First-principles data

DFT (PBEsol) gives tetragonal LaLuAl2O6 [I-42m] (+3% (001) biaxial strain) an energy relative to the unstrained cell of 17.60 meV/atom and a mean in-plane stress, positive in tension of 8.758 GPa. DFT (PBE) gives Zn4Te3S [P-43m] (-1.6% biaxial strain in the (001) plane) a hole mass (harmonic mean over directions) of 0.216 m_e. RPBE gives monoclinic Ti2P3I3 [Pm] (remark: doubtful: it includes the strain energy of another functional's geometry) an energy of formation of -0.37 eV/atom. PET-OMAD-S (machine-learned potential) predicts that hexagonal ordered Ge1.5Si1.5N4 [P-6] (+1% (0001) biaxial strain) has a volume of 11.6 Å³/atom. PET-OMat-S (machine-learned potential) gives EuTe [Fm-3m] (+2% uniaxial strain along [111]) an energy relative to the unstrained cell of 1.656 meV/atom and a uniaxial stress, positive in tension of 0.778 GPa. HSE06@PBE predicts that CsAuO2 [Cmcm] has a calculated smallest direct gap of 3.709 eV. PET-OMat-S (machine-learned potential) gives zinc monoselenide (+3% (111) biaxial strain) a volume of 24.7 Å³/atom. Experiment gives unstrained ZnSe (F-43m) a volume of 22.76 Å³/atom (diffraction). DFT (PBEsol) predicts that MnWB2 [Amm2] has a density of states within about 0.2 eV of the Fermi level of 0.450 states/eV per atom, a mean Fermi velocity of 4.116 10⁵ m/s, a spin polarisation near the Fermi level of -9.99 % and a largest spin moment on one atom of 1.828 μB. WC gives molybdenum a density of states within about 0.2 eV of the Fermi level of 0.616 states/eV per atom and a mean Fermi velocity of 8.058 10⁵ m/s. DFT (PBE) predicts that HInO2 [Pmn21] has a volume of 10.4 Å³/atom. When it is measured, the volume is 9.80 Å³/atom (diffraction). GFN1-xTB (tight binding) predicts that tetragonal ordered Ge0.25Si0.75 [P-4m2] (+3% (100) biaxial strain) has a volume of 23.5 Å³/atom. DFT (PBEsol) gives C54 titanium disilicide [Fddd] (P = 1.5 GPa) a density of states within about 0.2 eV of the Fermi level of 0.360 states/eV per atom, a Drude plasma energy (mean over directions) of 5.165 eV and a resistivity times mean free path, ρλ (mean over directions) of 12.18 10⁻¹⁶ Ω m². In the lab, TiSi2 (Fddd) at ambient pressure shows a plasma energy of 4.2 eV (Drude fit to optical constants). SevenNet-l3i5 (machine-learned potential) gives Ba2SrNb3O9 [P4/mmm] a bulk modulus of 168 GPa. DFT (PBE) predicts that monoclinic Hf3ZrTa2N6 [C2] (-1.2% axial strain in the [001] direction) has a longest distance from Hf to its first shell of neighbours of 2.288 Å and a mean transverse strain of 0.343 %. PET-OMat-S (machine-learned potential) gives InGa2Sb3 [P3m1] a shear modulus (Hill average) of 22.18 GPa, a Young's modulus (Hill average) of 56.14 GPa, an elastic constant C11 of 72.04 GPa, an elastic constant C12 of 25.14 GPa, an elastic constant C13 of 20.76 GPa and an elastic constant C33 of 81.58 GPa. PBE+D3(BJ) gives orthorhombic selenious anhydride [Pmc21] a lattice constant a of 5.154 Å, a lattice constant b of 4.551 Å, a lattice constant c of 7.529 Å, a density of 4.174 g/cm³ and a mean distance to the nearest neighbour of 1.709 Å. When SeO2 (selenolite, tetragonal, P42/mbc) is measured, the density is 4.161 g/cm³ (299 K, X-ray diffraction). EAM (force field) predicts that orthorhombic Ti2CuAl [Cmmm] (+1.2% axial strain in the [100] direction) has an energy relative to the unstrained cell of 0.607 meV/atom and a uniaxial stress, positive in tension of 0.931 GPa. DFT-LDA predicts that orthorhombic Ga6P5As [Pmm2] (+0.8% (100) biaxial strain) has a calculated smallest direct gap of 0.942 eV. r2SCAN meta-GGA gives orthorhombic ordered Hf0.25Ti0.75O2 [C222] a static permittivity of 94.5. DFT (PBEsol) predicts that a sheet of P (remark: without LO-TO splitting) has a top optical phonon of 543 cm-1. DFT (PBEsol) predicts that tetragonal RuIn3 [P42/mnm] (+1.2% (001) biaxial strain) has a volume of 22.1 Å³/atom. vdW-DF-cx predicts that γ-titanium monoaluminide [P4/mmm] (P = 6 GPa) has a volume of 15.3 Å³/atom. MACE-MPA-0 (machine-learned potential) predicts that monoclinic Ca4CTeI2 [C2/m] has a volume of 30.0 Å³/atom. PBE0@PBE predicts that rhombohedral lithium bismuthate [R-3c] (at the lattice parameters of LiNbO3) has a calculated smallest direct gap of 3.263 eV. When unstrained LiBiO3 (Pccn) is measured, the optical gap is 1.7 eV (diffuse reflectance). PET-OMat-S (machine-learned potential) predicts that rhombohedral CrMn3O6 [R3] has a lowest optical phonon at the zone centre (negative if imaginary) of 172.6 cm⁻¹. MACE-MPA-0+D3(BJ) (machine-learned potential) gives orthorhombic Y3TaO7 [Cmmm] a volume of 13.6 Å³/atom. When Y3TaO7 (C2221) is measured, the volume is 13.17 Å³/atom (diffraction). HSEsol predicts that Ti2N2O [Cmc21] has a calculated band gap of 3.17 eV. DFT-LDA predicts that β-H2CoO2 (-1.5% (0001) biaxial strain) has a net moment of 0.60 μB/atom. HSE06 hybrid DFT predicts that trigonal tin(IV) oxide [P3221] (at the lattice parameters of TiO2) has a calculated band gap of 3.63 eV. In the lab, unstrained SnO2 (rutile, P42/mnm) shows a band gap of 3.7 eV (0 K). DFT (PBEsol) gives C14 Laves phase TiFe2 [P63/mmc] (+3.6% axial strain in the [0001] direction) (remark: doubtful) a density of states within about 0.4 eV of the Fermi level of 1.117 states/eV per atom, a spin polarisation near the Fermi level of -6.34 % and a largest spin moment on one atom of 1.786 μB. As measured, TiFe2 (P63/mmc) has an ordered moment of 1.4 μB (for Fe, the largest, on the 6h site, at 4 K). PET-OMat-S+D3(BJ) (machine-learned potential) gives trigonal ordered SnS1.25Se0.75 [P3m1] a bulk modulus of 35 GPa. HSE06@PBE predicts that trigonal ordered Mg0.5Zn0.5O [P3m1] (-2% axial strain in the [0001] direction) has a calculated smallest direct gap of 3.627 eV. Experimentally, Mg0.5Zn0.5O (alloy, P63mc) has a band gap of 4.5 eV (film).